Computed values

Q: What does DFT-PBEsol give for YSc2GaN4 (Cm) (at 12 GPa)?
A: The directional harmonic mean hole mass ⟨1/m$_{h}$*⟩⁻¹ is 0.503 m_e.

Q: What does MACE-MPA-0 (machine-learned potential) give for tantalum (No. 229)?
A: The G$_{VRH}$ is 34.28 GPa, the isotropic Young's modulus in the Voigt–Reuss–Hill (VRH) scheme is 97.34 GPa, the elastic stiffness constant C$_{11}$ is 240.6 GPa, the elastic stiffness constant C$_{12}$ is 183.9 GPa, the elastic stiffness constant C$_{44}$ is 38.96 GPa and the isotropic Poisson ratio (VRH) is 0.420.
As measured, it has a shear modulus of 69 GPa (bcc (A2)), a Young's modulus of 186 GPa (wire), a C11 of 267 GPa (bcc), a C12 of 161.1 GPa (bcc, single crystal, 300 K, adiabatic), a C44 of 81.8 GPa (bcc, single crystal, 300 K, adiabatic) and a Poisson's ratio of 0.342 (bcc, 298 K).

Task: estimate the PET-OMat-S (machine-learned potential) result for Li2Sr6SbAsO12 (R-3) (+1.6% biaxial strain in the (11-20) plane, other dimensions held).
Answer: strain-induced change in total energy 4.603 meV/atom and average in-plane normal stress (+ tensile, − compressive) 3.131 GPa

Q: What does PW91 give for rutile MnF2 (P42/mnm) (+2.4% biaxial strain in the (001) plane) (remark: not the ground state)?
A: The volume per atom is 14 Å^3/atom.
Experiment gives unstrained MnF2 (P42/mnm) a volume of 13.10 Å³/atom (diffraction).

Task: estimate the DFT-PBE result for Be$_{3}$CdS$_{2}$Te$_{2}$ (No. 160).
Answer: elastic stiffness constant C$_{13}$ 32.22 GPa, elastic stiffness constant C$_{33}$ 132.4 GPa and elastic stiffness constant C$_{44}$ 28.83 GPa

Q: What does PBEsol+U give for a sheet of VS2?
A: The max. atomic spin moment m$_{s}$ is 1.212 μ_B.

Task: estimate the HSEsol result for VCr2AlO6 (R3) (-1% biaxial strain in the (0001) plane) (remark: not the ground state).
Answer: max. atomic spin moment m$_{s}$ 2.483 μ_B

Q: What does LAK give for hcp platinum (No. 194) (biaxially strained by +3% in the (0001) plane)?
A: The volume per atom is 17 Å^3/atom.
As measured, unstrained Pt (Fm-3m) has a volume of 15.08 Å³/atom (diffraction).

Task: estimate the PET-OMat-S (machine-learned potential) result for δ-WN (P-6m2).
Answer: G$_{VRH}$ 136.8 GPa, isotropic Young's modulus in the Voigt–Reuss–Hill (VRH) scheme 365.7 GPa, energy relative to wurtzite -29.89 meV/atom, isotropic Poisson ratio (VRH) 0.337, polycrystalline longitudinal sound velocity 5.922 km s⁻¹ and polycrystalline shear wave velocity 2.938 km s⁻¹
When WN (phase not stated) is measured, the Young's modulus is 390 GPa (single crystal).

Task: estimate the DFT-PBEsol result for TiNbAlC (No. 164) (-3% uniaxial deformation along [0001]).
Answer: density of electronic states g(E) within roughly 0.4 eV on either side of the Fermi level 0.363 states/eV per atom, strain-induced change in total energy 10.01 meV/atom and uniaxial normal stress (compression negative) -7.553 GPa

Q: What does DFT (r2SCAN) give for chromium diantimonide (No. 43) (biaxially strained by -1.5% in the (010) plane)?
A: The magnetic moment is 0.0 Bohr magnetons per atom.
When unstrained CrSb2 (I4/mcm) is measured, the saturation moment per atom is 0.4 μB (saturation moment).

Task: estimate the PET-OMAD-S (machine-learned potential) result for lanthanum scandate (No. 12) (pressurized to 12 GPa).
Answer: volume per atom 13 Å^3/atom
Experiment gives LaScO3 (Pnma) at ambient pressure a volume of 13.31 Å³/atom (diffraction).

Task: estimate the DFT (LDA) result for Al$_{2}$NP (No. 156) (pressurized to 6 GPa).
Answer: unit-cell edge length a 3.389 Å, lattice constant c 16.93 Å, crystallographic density D$_{x}$ 2.926 g/cm^3, mean nearest-neighbor separation 2.004 Å, minimum distance from N to its nearest neighbors 1.852 Å and maximum distance from N to its first-shell neighbors 2.008 Å

Task: estimate the MACE-MPA-0 (machine-learned potential) result for In3P2As (P3m1).
Answer: elastic stiffness constant C$_{44}$ 22.01 GPa, isotropic Poisson ratio (VRH) 0.322, Vickers hardness (empirical model) 3.850 GPa, polycrystalline longitudinal sound velocity 4.486 km s⁻¹, polycrystalline shear wave velocity 2.300 km s⁻¹ and Debye temperature from elastic constants 253.7 K

Q: What does DFT-PBEsol give for Cd$_{2}$Zn$_{3}$S$_{5}$ (No. 160) (biaxially strained by +1.2% in the (0001) plane)?
A: The directional harmonic mean hole mass ⟨1/m$_{h}$*⟩⁻¹ is 0.392 m_e, the strain-induced change in total energy is 2.027 meV/atom and the average in-plane normal stress (+ tensile, − compressive) is 1.397 GPa.

Q: What does DFT-PBE give for In2As3Al3N8 (Pm)?
A: The directional harmonic mean hole mass ⟨1/m$_{h}$*⟩⁻¹ is 1.070 m_e.